Computed values

Mg2SiGeO6 [P1, #1], -0.75% uniaxial strain along [001] by HSE06@PBE → calculated minimum vertical band gap 2.486 eV
Mg3TeSe2 [Immm, #71], +1% biaxial strain in the (010) plane by HSE06 → calculated minimum vertical band gap 1.492 eV, directional harmonic mean hole mass ⟨1/mh*⟩⁻¹ 0.487 m_e, strain energy Es 1.622 meV per atom, average in-plane normal stress (+ tensile, − compressive) 1.191 GPa
2H beta-CuCNS by DD-r²SCANH → calculated minimum vertical band gap 4.204 eV [experimental value: CuCNS (rhombohedral beta-CuCNS, R3m): smallest direct gap 3.84 eV (film, UV-vis absorption)]
CaMoO4 [I41/a, #88], at 16 GPa by TASK → calculated minimum vertical band gap 4.189 eV [experimental value: CaMoO4 (tetragonal scheelite, I41/a) at ambient pressure: band gap 4.5 eV (single crystal, optical absorption)]
C8H9NSe [P-1, #2], +1.5% biaxial strain in the (001) plane, other dimensions held by HSEsol → calculated minimum vertical band gap 2.917 eV
Sr2Ag2Bi2Se3S3 [Pm, #6] by TASK → calculated minimum vertical band gap 1.828 eV
Al6N2P3As [P3m1, #156] by B3LYP → calculated minimum vertical band gap 0.690 eV
SrB2S4 [R-3, #148], +1% biaxial strain in the (0001) plane by HSE06 → calculated minimum vertical band gap 4.028 eV, directional harmonic mean hole mass ⟨1/mh*⟩⁻¹ 1.917 m_e, strain energy Es 1.303 meV per atom, average in-plane normal stress (+ tensile, − compressive) 0.936 GPa
MgZn3O4 [Pm], +1.5% uniaxial strain along [001] by PBEsol → calculated minimum vertical band gap 1.193 eV [experimental value: Mg0.25Zn0.75O (alloy, wurtzite, P63mc): band gap 3.8 eV (film, 300 K, optical absorption)]
BaAl2ZrO6 [R32, #155], at 6 GPa by HSE06@PBE → calculated minimum vertical band gap 5.035 eV
Ge2Bi2Se5 [Cm, #8] by HSE12 → calculated minimum vertical band gap 0.880 eV
C24H15BiF6O8S8 [P-1, #2] by rVV10 → calculated minimum vertical band gap 0.355 eV
orthorhombic CaZrO3 [Pnma, #62] by DD-r²SCANH → calculated minimum vertical band gap 6.484 eV
C5H4N2O2 [P21/m, #11], at 1 GPa by HSE06+D3(BJ) → calculated minimum vertical band gap 4.356 eV
N [P42/mnm] by MGGAC → calculated minimum vertical band gap 7.889 eV [experimental value: N2 (Pa-3): optical gap 8.5 eV (film, 6 K, VUV absorption)]
C5H7N11O6 [P-1, #2], at 1 GPa by HSE06+D3(BJ) (remark: doubtful: the cell isn't fully relaxed) → calculated minimum vertical band gap 3.134 eV, directional harmonic mean hole mass ⟨1/mh*⟩⁻¹ 6.775 m_e
CO2-III [Cmce], at 6 GPa by rev-vdW-DF2 → calculated minimum vertical band gap 7.074 eV
Cd2Hg2Te3S [P1, #1], -1% uniaxial strain along [001] by HSE03 → calculated minimum vertical band gap 0.558 eV
Cs3SF [Pm-3m, #221] by HSE06 → calculated minimum vertical band gap 2.926 eV, optical transition energy (median) 7.492 eV
Al4ZrGeS10 [Amm2, #38], -0.5% biaxial strain in the (100) plane by r2SCAN → calculated minimum vertical band gap 1.048 eV
NaHg2GaS4 [I-42m, #121] by DD-r²SCANH → calculated minimum vertical band gap 1.897 eV
wurtzite ZnTe [P63mc, #186] by GW (G0W0@PBE) → calculated minimum vertical band gap 2.277 eV [experimental value: ZnTe (P63mc): band gap 2.3 eV (nanostructure, micro-photoluminescence of single nanowires at room temperature)]
TeS2 [P-3m1, #164] by LDA → calculated minimum vertical band gap 0.557 eV
MgSn2Zn3O6 [P4mm, #99] by HSE06+D3(BJ) → calculated minimum vertical band gap 2.610 eV, optical transition energy (median) 7.292 eV